According to DFT-r2SCAN, TiAl3-type InPd3 (space group I4/mmm) (under uniaxial strain of +0.75% in the [110] direction) has a unit-cell parameter a of 4.140 Å, a c of 7.477 Å, a density of 11.25 g/cm3, a nearest-neighbor distance averaged over all atoms of 2.789 Å, a shortest In–X distance (X in the first shell) of 2.789 Å and a distance from indium to the furthest atom in its first coordination sphere of 2.938 Å. Experimentally, unstrained InPd3 (I4/mmm) has a = 4.1, c = 7.476 Å. At the DFT-r2SCAN level, InCuNi2 (space group P4/mmm) (remark: without LO-TO splitting) shows a highest optical phonon frequency at Γ of 249 cm^-1.